Task: estimate the HSE result for the (101) surface of scheelite-type ScVO4 [I41/a] (4.4 Å film).
Answer: calculated min. direct gap 5.076 eV
Measurements on bulk ScVO4 (I41/amd) find an optical gap of 3.49 eV (77 K, lowest band of the luminescence excitation spectrum).

Q: What does HSE give for a neutral vacant Se site in Cd$_{2}$Zn$_{2}$S$_{3}$Se [P2] (supercell size: 32 atoms)?
A: The calculated widest band gap in the vicinity of the Fermi level is 2.378 eV and the calculated ε(lowest unoccupied) − ε(highest occupied) is 2.378 eV.

Q: What does optB88-vdW give for a sheet of WMo2ReS8 [Cm] (1 layer)?
A: The electronic density of states near the Fermi level (within about 0.2 eV) is 0.378 states/eV per atom.

Q: What does r²SCAN+D3(BJ) give for Hf3ZrS4Se4 [P2/m]?
A: The unit-cell parameter a is 6.401 Å, the lattice parameter b is 3.697 Å and the lattice constant c is 12.19 Å.